compound, space group, system, theory, volume per atom [A^3/atom], experiment
AuAgIn, F4̄3m, -, DFT-PBEsol, 22, -
AlB2-type MgB₂, P6/mmm, -0.8% biaxial strain in the (11-20) plane, DFT-PBE, 9, unstrained MgB2 (P6/mmm): volume 9.68 Å³/atom (diffraction)
L12 LaPd3, Pm-3m, -1.2% biaxial strain in the (001) plane, DFT (r2SCAN), 18, unstrained LaPd3 (Pm-3m): volume 18.98 Å³/atom (diffraction)
niningerite (MgS), -, -, PBEsol+D3(BJ), 17, volume 17.61 Å³/atom (diffraction)
fcc Cu, -, -, DFT (LDA), 11, volume 11.81 Å³/atom (diffraction)
WHfC₂, P6̄m2, -, WC, 13, -
CaAl2Si2-type BaMg₂As₂, P3̄m1, -, DFT-PBE, 27, -
3C-SiC, F4̄3m, +4.5% biaxial strain in the (110) plane, DFT (LDA), 11, unstrained SiC (F-43m): volume 10.35 Å³/atom (diffraction)
BaAgSF, P4/nmm, -, DFT (LDA), 20, -
antifluorite Li2S, Fm-3m, at 1.5 GPa, PBE+D2, 15, Li2S (Fm-3m) at ambient pressure: volume 15.62 Å³/atom (diffraction)
stishovite (SiO₂), P4₂/mnm, at 2 GPa, non-SCC DFTB (tight binding), 7, SiO2 (P42/mnm) at ambient pressure: volume 7.75 Å³/atom (diffraction)
YTlTe₂, R3̄m, -, DFT-PBEsol, 33, -
zinc-blende BP, -, +2.4% biaxial strain in the (001) plane, PET-OMat-S (machine-learned potential), 12, unstrained BP (F-43m): volume 11.77 Å³/atom (diffraction)
B2 MgAg, Pm3̄m, +2.4% biaxial strain in the (110) plane, EAM (force field), 20, unstrained MgAg (Pm-3m): volume 16.85 Å³/atom (diffraction)
Mg3ZnO4, P4/mmm, -0.8% biaxial strain in the (001) plane, PET-MAD-S 1.6 (machine-learned potential), 9, -
MgCdSe₂, P4̄m2, -, DFT-PBEsol, 27, -
NaCl-type CaTe, -, -, DFT-PBEsol, 31, volume 31.93 Å³/atom (diffraction)
B1 LiCl, -, -, DFT-PBE, 17, volume 17.00 Å³/atom (diffraction)
InAlPAs, Pmm2, -1% biaxial strain in the (001) plane, DFT-PBEsol, 24, -
Be₂C, Fm3̄m, -, optB86b-vdW, 7, volume 6.77 Å³/atom (diffraction)
cooperite (PtS), -, -, PET-OMat-S (machine-learned potential), 19, volume 18.36 Å³/atom (diffraction)
Sc₃BSn, Pm3̄m, -, optB88-vdW, 20, volume 19.10 Å³/atom (diffraction)
ZnSO₄, I4̄, -, DFT (LDA), 14, ZnSO4 (Pnma): volume 11.48 Å³/atom (diffraction)
AlBN2, P3m1, -, RPBE, 8, -
TiMoN₂, Imm2, -1.6% biaxial strain in the (001) plane, DFT-PBEsol, 9, -
zinc-blende CdTe, F4̄3m, -, DFT-PBEsol, 34, volume 34.01 Å³/atom (diffraction)
C, Fd-3m, -2% biaxial strain in the (001) plane, DFT-PBEsol, 5, "unstrained C (Fd-3m): volume 5.67 Å³/atom (313 K, diffraction)"
TaWMo₂, Fm3̄m, -, DFT (r2SCAN), 16, -
TaWSi₄, P4/mmm, -, DFT-PBEsol, 14, -
Li₄IBr₃, Pm3̄m, -, PET-OMAD-S (machine-learned potential), 21, -
Ge₂Si, I4₁/amd, -, Tersoff (force field), 22, -
TiAgAl₂, P4/mmm, -, MACE-MPA-0 (machine-learned potential), 16, -